We ran r2SCAN meta-GGA on PZT 50/50 (Pb$_2$ZrTiO$_6$) (space group I4mm) and found that its E$_{form}$ is -2.7 eV atom⁻¹.
We ran DFT (PBEsol) on NiFeO$_2$ (space group R$\bar{3}$m) and found that its DOS within ~0.4 eV of E$_F$ is 0.925 states/eV per atom, its near-E$_F$ spin polarization is -70.46 % and its highest spin magnetic moment among all atomic sites is 3.600 Bohr magnetons.
When YTe (space group P-6m2) (on the lattice of ZrTe) is calculated with DFT (PBE), the mean distance to the closest neighbouring atom is 2.930 angstrom and the ⟨d⟩ from the Y site to its 6 NNs is 2.930 angstrom.
We ran DFT (PBEsol) on Sc$_2$AgAu (space group Fm$\bar{3}$m) and found that its average volume per atom is 19 Å3/atom.
When AlGaO$_3$ (space group Cm) ((001)-plane biaxial strain: -0.8%) is calculated with DFT (PBE), the directional harmonic mean hole mass ⟨1/m$_h$*⟩⁻¹ is 3.687 m₀, the strain energy E$_s$ is 1.596 meV per atom and the mean in-plane normal stress in the tension-positive convention is -2.790 GPa.
We ran DFT (PBE) on α-gallium(III) oxide (ε_[0001] = +2.4%, uniaxial) and found that its average volume per atom is 10 Å3/atom. Measurements on unstrained Ga2O3 (C2/m) find a volume of 10.44 Å³/atom (273 K, diffraction).
When Zn4SeTe3 (space group P3m1) is calculated with DFT (PBEsol), the Debye temperature from elastic constants is 231.0 K.
We ran MACE-MPA-0 (machine-learned potential) on Al$_5$PtCo$_2$Ru$_2$ (space group P4mm) and found that its c$_{44}$ is 107.3 GPa, its Hill-averaged Poisson ratio is 0.280, its longitudinal wave velocity of the polycrystalline aggregate is 6.267 km/s, its transverse wave speed c$_T$ in a polycrystalline solid is 3.467 km/s and its Debye temperature from elastic constants is 488.9 K.
When TlO$_4$Cl (space group F$\bar{4}$3m) ((110) plane strained biaxially by +2.25%, remaining dimensions unchanged) is calculated with r2SCAN meta-GGA, the electron effective mass is 0.82 m₀.
We ran PET-MAD-S 1.6 (machine-learned potential) on Hf$_2$CSn MAX phase (space group P6$_3$/mmc) and found that its average volume per atom is 17 Å3/atom.
When GeWO$_5$ (space group I4mm) is calculated with DFT (PBE) (remark: doubtful), the directional harmonic mean hole mass ⟨1/m$_h$*⟩⁻¹ is 1.454 m₀.
We ran SevenNet-l3i5 (machine-learned potential) on Co$_4$GeSi$_3$ (space group P2$_1$) (ε_[010] = +2.4%, uniaxial) and found that its average volume per atom is 12 Å3/atom.